First-principles data

Calculations on ZrTiSn2S8 (space group P2/m) ((001) plane strained biaxially by +1.6%, remaining dimensions unchanged) with PBE+D3(BJ) yield a density of states within about 0.4 eV of the Fermi level of 0.174 states/eV per atom, an energy relative to the unstrained cell of 4.784 meV/atom and a mean in-plane stress, positive in tension of 2.311 GPa.

With PBEsol, we obtain for BiTiO3 (space group Pm-3m) a volume of 12.1 Å³ per atom.

Experiment gives InGaO3 (β-Ga2O3 type, C2/m) a band gap of 3.3 eV (approximate). Calculations on InGaO3 (space group Cm) with HSE06@PBE yield a computed band gap of 2.74 eV.

Calculations on B2 HfCo (space group Pm-3m) with PBE yield a net magnetic moment of 0.48 μB per atom.

Calculations on Ga2S2Te (space group I41md) ((001) plane strained biaxially by +3.6%, remaining dimensions unchanged) with PBEsol yield an energy relative to the unstrained cell of 12.64 meV/atom and a mean in-plane stress, positive in tension of 2.254 GPa.

With PBEsol, we obtain for pyrochlore Y2Mn2O7 (ε_[001] = -1.5%, uniaxial) a density of 5.582 g/cm³, a mean distance to the nearest neighbour of 1.963 Å, a shortest distance from O to its first shell of neighbours of 1.898 Å, a longest distance from O to its first shell of neighbours of 2.129 Å and a mean transverse strain of 0.439 %.

With r²SCAN, we obtain for YScGa4N6 (space group Cm) ((100) in-plane biaxial strain of +1.6%) a longest distance from Sc to its first shell of neighbours of 2.135 Å and a strain normal to the (100) plane of -1.606 %.

With PBE, we obtain for a nanosheet of copper(II) oxide (at the lattice parameters of SnO) a density of states within about 0.4 eV of the Fermi level of 0.440 states/eV per atom and a highest zone-centre vibration of the computed cell of 555.8 cm⁻¹.

With PBEsol, we obtain for aluminium niobate (space group Pnc2) ((100) plane strained biaxially by -2.25%, remaining dimensions unchanged) an energy relative to the unstrained cell of 16.47 meV/atom and a mean in-plane stress, positive in tension of -11.97 GPa.

Calculations on Fe4PtNi2 (space group R-3m) with PBE yield a density of 10.18 g/cm³, a mean distance to the nearest neighbour of 2.416 Å, a lattice constant a of 4.129 Å, a lattice constant c of 17.76 Å and a mean distance from the Pt site to its 8 nearest neighbours of 2.582 Å.

With WC, we obtain for RuCo2NiSi8 (space group P2/m) (-1.2% biaxial strain in the (100) plane) a density of states within about 0.4 eV of the Fermi level of 0.359 states/eV per atom.

Calculations on ordered W0.5Mo0.5Si2 (space group P2) (ε_[100] = +4.5%, uniaxial) with PBEsol yield an energy relative to the unstrained cell of 29.26 meV/atom and a uniaxial stress, positive in tension of 14.98 GPa.

Experiment gives LiCl (NaCl structure, Fm-3m) at ambient pressure a band gap of 9.4 eV. With PBE, we obtain for rock-salt lithium chloride (at p = 3 GPa) a computed band gap of 6.83 eV.

Calculations on InAlAsBi (space group Pmm2) with RPBE yield a volume of 32.0 Å³ per atom.

Calculations on titanium orthosilicate (space group P2) (ε_[010] = +0.75%, uniaxial) with SCAN yield a computed smallest direct gap of 4.488 eV.

With vdW-DF, we obtain for Sn2Si3Ge5 (space group I-4m2) (-1.2% biaxial strain in the (001) plane) a mean in-plane stress, positive in tension of -1.259 GPa.

In the lab, Sn (Fd-3m) shows a volume of 34.19 Å³/atom (diffraction). With WC, we obtain for α-tin a volume of 34.7 Å³ per atom.

Calculations on Ga3PNSb (space group Cm) with PBEsol yield a mean distance from the N site to its 4 nearest neighbours of 2.028 Å.

Calculations on KScZr2O6 (space group Pmm2) (at p = 6 GPa) with vdW-DF2 (remark: doubtful) yield a hole mass (harmonic mean over directions) of 2.157 m_e.

Calculations on InCl (space group I4/mmm) with B3LYP yield a computed band gap of 2.74 eV.

Calculations on Sc2AlInN4 (space group Fmmm) with PET-OMat-S (machine-learned potential) yield a volume of 11.2 Å³ per atom.

As measured, RbBr (Fm-3m) has a static permittivity of 4.95 (NaCl structure, 350 K). With PBE, we obtain for rock-salt rubidium bromide (space group Fm-3m) a static dielectric constant of 5.7.

Calculations on cesium lead tribromide (space group Amm2) with LDA (remark: doubtful: it includes the strain energy of another functional's geometry) yield an energy relative to the Pm-3m structure of -27.43 meV/atom.

Calculations on ordered NiGe0.5Si0.5 (space group P21) with MACE-MPA-0 (machine-learned potential) yield a volume of 12.1 Å³ per atom.

Calculations on scandium tantalate (space group P-1) (ε_[100] = +1.5%, uniaxial) with SevenNet-l3i5 (machine-learned potential) yield a volume of 11.3 Å³ per atom.

Calculations on Zr2Si3C5 (space group R3m) with PBEsol yield a formation energy of -0.06 eV per atom.

In the lab, ZnS (P63mc) shows a band gap of 3.83 eV (8H). Calculations on 8H-ZnS (space group P63mc) with HSE06@PBE yield a computed smallest direct gap of 3.332 eV.

Calculations on vanadium dioxide (space group P3121) with PBEsol yield a density of states at the Fermi level of 0.344 states/eV per atom, a spin polarisation near the Fermi level of 98.65 % and a largest spin moment on one atom of 1.126 μB.

Calculations on Cu2MgSi2O6 (space group R-3) with MACE-MPA-0 (machine-learned potential) yield a lowest optical phonon at the zone centre (negative if imaginary) of 83.90 cm⁻¹.

As measured, unstrained ScNbO4 (monoclinic wolframite-type, P2/c) has a band gap of 4.8 eV (powder, UV-vis diffuse reflectance). With r²SCAN, we obtain for ScNbO4 (space group P-4m2) (on the lattice of YNbO4) a computed smallest direct gap of 2.408 eV.

Calculations on ordered Hg0.5Cd0.5Se (space group P3m1) with PBEsol yield a lowest optical phonon at the zone centre (negative if imaginary) of 24.60 cm⁻¹.

Experiment gives unstrained CuInO2 (delafossite, R-3m) a = 3.292, c = 17.388 Å. Calculations on delafossite copper indium oxide ((11-20) in-plane biaxial strain of +0.75%) with PBEsol yield a lattice constant a of 3.321 Å, a lattice constant c of 17.39 Å, a density of 6.358 g/cm³, a mean distance to the nearest neighbour of 1.917 Å, a shortest distance from In to its first shell of neighbours of 2.185 Å and a longest distance from In to its first shell of neighbours of 2.198 Å.